Simulation summary

Crystal; Symmetry; Case; Method; Computed lowest direct bandgap [eV]; experiment
α-cristobalite germanium dioxide (1 0 1); -; t_film = 4.1 Å; HSE06; 5.558; bulk GeO2 (rutile, P42/mnm): band gap 4.68 eV (10 K, optical absorption)
AsNaSr (1 1 0); #216; t_film = 15.1 Å; SOGGA; 1.093; -
AlIn2NP2 (0 1 0); #44; t_film = 9.8 Å; HSEsol; 0.718; -
silver indium selenide; -; (11-20) film, thickness ≈ 9 Å, indices referred to the ordered cell, Te substituted for the outermost Se; LDA; 0.570; -
ScBi2AlO6; P21/c; (010) surface, 8.4 Å film; HSE06; 3.437; -
CuNbO3 (0 1 0); #2; t_film = 9.0 Å; HSE06; 2.449; bulk CuNbO3 (C2/m): smallest direct gap 2.09 eV (powder, diffuse reflectance)
MoO6RbTe (11-20); #149; t_film = 10.7 Å; HSE06; 3.811; -
Ra2TeF2; I4/mmm; (101) surface, 8.5 Å film; r²SCAN; 1.958; -
AgAsO3 (1 1 0); #12; t_film = 8.2 Å; HISS; 3.942; -
GeSi (0 1 0); #8; H-capped slab of thickness 3.9 Å; LDA; 2.058; -
Mg2STe4Zn3 (11-20); #160; t_film = 4.3 Å; HSE06; 3.419; -
C2CuNa (1 1 0); #123; t_film = 10.5 Å; HISS; 2.923; -
Mg2RuH6; Fm-3m; (111) surface, 3.8 Å film; HSE12; 5.319; -
GeSi5; #155; -; HSE06; 1.476; -
GeHgSe (1 1 0); #31; t_film = 9.9 Å; HSE06; 1.167; -
AlHf2Ni2Sb; #122; -; EV93; 0.538; -
monoclinic sodium antimony disulfide (0 0 1); #15; t_film = 11.3 Å; HSE06; 1.521; NaSbS2 (alloy, Fm-3m): smallest direct gap 2.0 eV (film, optical absorption)
Lu2O5Zr; -; (001) film, thickness ≈ 11 Å, indices referred to the ordered cell, La substituted for the outermost Lu; HSE06; 3.050; -
lithium peroxide (11-20); #187; t_film = 9.3 Å; HSE06; 3.962; bulk LiO (P63/mmc): optical gap 3.0 eV (powder, 295 K, UV/Vis diffuse reflectance)
AuCuRb2Te2; #12; -; HISS+SOC; 2.354; -
BaFeH8Mg2 (10-10); #164; t_film = 3.9 Å; HSE06; 3.682; -
InN6Sc2Y3 (0 1 0); #65; t_film = 14.2 Å; HSEsol; 1.293; -
HfPt2S6; R-3; sheet, 2 layers; evGW0@r²SCAN; 2.898; -
CoITe; #12; sheet, 3 layers thick; HSE06; 1.468; -